Calculated properties

MS2 run on Heusler Co₂MnSi (space group Fm-3m) finished: formation energy = -0.47 eV per atom; vs measured: formation enthalpy = -169 kJ/mol (at 298 K, by direct synthesis calorimetry)
revTPSS run on cubic HgF₂ finished: formation energy = -1.37 eV per atom; vs measured: formation enthalpy = -422.58 kJ/mol (298 K)
HSEsol run on orthorhombic V₂C finished: formation energy = -0.65 eV per atom; vs measured: V2C (phase not stated): formation enthalpy = -147.5 kJ/mol, or -0.5096 eV/atom (298 K)
vdW-DF2 run on Cs3As (space group P63cm) finished: formation energy = -0.40 eV per atom
PBE run on AgAlTe2 (space group I-42d) finished: formation energy = -0.36 eV per atom
SCAN run on Nd4InSbS9 (space group P43212) finished: formation energy = -1.78 eV per atom
r2SCANh run on orthorhombic Os₂Si₃ (space group Pbcn) finished: formation energy = -0.52 eV per atom; vs measured: formation enthalpy = -49.5 kcal/mol (298 K)
PBE run on antifluorite Li₂S (space group Fm-3m) finished: formation energy = -1.35 eV per atom; vs measured: formation enthalpy = -441.4 kJ/mol, or -1.525 eV/atom (298.15 K)
vdW-DF-cx run on Nb₂AlC MAX phase (space group P6₃/mmc) finished: formation energy = -0.59 eV per atom
PBE+D3 run on rhombohedral Na₂Ta₄O₁₁ (space group R-3c) finished: formation energy = -2.77 eV per atom
PBE run on rhombohedral CsGeCl₃ (space group R3m) finished: formation energy = -1.40 eV per atom
r2SCAN+rVV10 run on anti-NiAs-type CrH finished: formation energy = 0.03 eV per atom; vs measured: formation enthalpy = -0.031 eV/atom (298 to 423 K)
RPA run on A-type Pr2O3 (space group P-3m1), on the r2SCAN structure finished: formation energy = -3.48 eV per atom; vs measured: formation enthalpy = -1810 kJ/mol (powder, 298 K, solution calorimetry)
LAK run on cubic HoRh (space group Pm-3m) finished: formation energy = -0.94 eV per atom; vs measured: formation enthalpy = -174 kJ/mol (298 K, high temperature calorimetry)
BEEF-vdW run on PrNi5 (space group P6/mmm) finished: formation energy = -0.28 eV per atom; vs measured: formation enthalpy = -161 kJ/mol (298 K, uses interpolated dissolution enthalpy for Pr, aluminium solution calorimetry)
PET-OMATPES (a learned potential that was trained on r2SCAN), at its own relaxed structure and not DFT's run on rock-salt ZrC (space group Fm-3m) finished: formation energy = -1.02 eV per atom; vs measured: formation enthalpy = -47.7 kcal/mol, or -1.03 eV/atom (298 K)